First-principles data

| formula | symmetry | system | functional | remark | result | lab value |
|---|---|---|---|---|---|---|
| tetragonal Ba<sub>2</sub>MgSi<sub>2</sub>O<sub>7</sub> | - | electrons | r²SCAN with spin–orbit coupling | - | Seebeck coefficient at 300 K (doping 1e+18 per cm³) -401 μV/K; Seebeck coefficient at 300 K (doping 1e+19 per cm³) -210 μV/K; Seebeck coefficient at 300 K (doping 1e+20 per cm³) -66 μV/K | - |
| Mn<sub>2</sub>TiSe<sub>4</sub> | Cm, no. 8 | temp. 300 K | DFT (r2SCAN) | - | lattice thermal conductivity (a) 1.1 W/(m K); lattice thermal conductivity (b) 2.1 W/(m K); lattice thermal conductivity (c) 1.1 W/(m K) | - |
| LiNiPO4 | Cmcm | - | r²SCAN+U | - | volume 9.6 Å³/atom | LiNiPO4 (Pnma): volume = 9.81 Å³/atom (diffraction) |
| Ac | Fm-3m | - | DFT (r2SCAN) | - | rms displacement along one axis at 298 K (Ac) 0.145 Å | - |
| ThFe<sub>4</sub>Al<sub>8</sub> | I4/mmm, no. 139 | - | DFT (PBEsol) | - | resistivity at 300 K (a) 33 μΩ cm; resistivity at 300 K (c) 48 μΩ cm | - |
| Sr3Sc2O6 | I4/mmm | - | DFT (r2SCAN) | - | electron Frohlich coupling 5.16; electron polaron binding 292 meV; hole Frohlich coupling 4.98; hole polaron binding 280 meV; mean longitudinal polar phonon 52 meV | - |
| MgAl<sub>2</sub>GeN<sub>4</sub> | I-42m, no. 121 | - | DFT (r2SCAN) | - | formation energy -1.15 eV/atom | - |
| MgSb<sub>2</sub>S<sub>4</sub> | C2/m, no. 12 | temp. 300 K | r²SCAN+rVV10 | - | frequency below which heat is carried (50%) 42 cm-1; frequency below which heat is carried (90%) 137 cm-1 | - |
| MgZrIrIn | F-43m, no. 216 | - | DFT (r2SCAN) | signs depend on the cell's orientation | electrons' part of the Pockels coefficient (r41) 0.34 pm/V | - |
| LiSrN | P4<sub>2</sub>/mmc, no. 131 | holes | r²SCAN with spin–orbit coupling | The undoped crystal's own electrons and holes change the coefficient by 10 μV/K or more up to 10¹⁸ per cm³ at 600 K and up to 10¹⁹ at 900 K, and the second set's often at heavier doping and lower temperature too. Those values, of which some even have their sign reversed, hang on the gap, and on giving electrons and holes the same relaxation time. r2SCAN usually makes a gap too narrow. HSE06 gives these bands a gap of 1.14 eV | Seebeck coefficient at 600 K (doping 1e+18 per cm³) 566 μV/K; Seebeck coefficient at 600 K (doping 1e+19 per cm³) 466 μV/K; Seebeck coefficient at 600 K (doping 1e+20 per cm³) 272 μV/K; Seebeck coefficient at 600 K (doping 1e+21 per cm³) 107 μV/K | - |
| Na<sub>5</sub>CuO<sub>2</sub>S | P4/mmm, no. 123 | - | DFT (r2SCAN) | without LO-TO splitting | highest zone-center phonon frequency 664 cm-1 | - |
| In<sub>4</sub>Sn<sub>3</sub>O<sub>12</sub> | P1, no. 1 | - | DFT (r2SCAN) | signs depend on the cell's orientation | piezoelectric stress coefficient (e31) -0.12 C/m²; piezoelectric stress coefficient (e32) 0.02 C/m²; piezoelectric stress coefficient (e33) -0.28 C/m²; piezoelectric stress coefficient (e34) 0.14 C/m²; piezoelectric stress coefficient (e35) 0.21 C/m²; piezoelectric stress coefficient (e36) 0.07 C/m² | - |
| K<sub>2</sub>ReF<sub>6</sub> | P-3m1, no. 164 | - | r²SCAN and HSE06 | - | electronic permittivity 2.18; ionic permittivity 4.29; refractive index 1.48; birefringence 0.022; reflectance below the gap 0.037; electronic polarisability 9.04 Å³ per formula unit | - |
| LaAg3P2S8 | C2/c | - | DFT (r2SCAN) | - | mean phonon frequency (Ag) 69 cm-1; mean phonon frequency (La) 105 cm-1; mean phonon frequency (P) 400 cm-1; mean phonon frequency (S) 240 cm-1 | - |
| In<sub>2</sub>SiS<sub>3</sub> | P-1, no. 2 | - | r²SCAN and r²SCAN+rVV10 | - | static dielectric constant 26.8 | - |
| Na<sub>2</sub>HPO<sub>3</sub> | P2<sub>1</sub>/c, no. 14 | temp. 300 K | DFT (r2SCAN) | - | median free path (heat carriers) 11 nm; median speed (heat carriers) 2.6 km/s; median lifetime (heat carriers) 3.4 ps | - |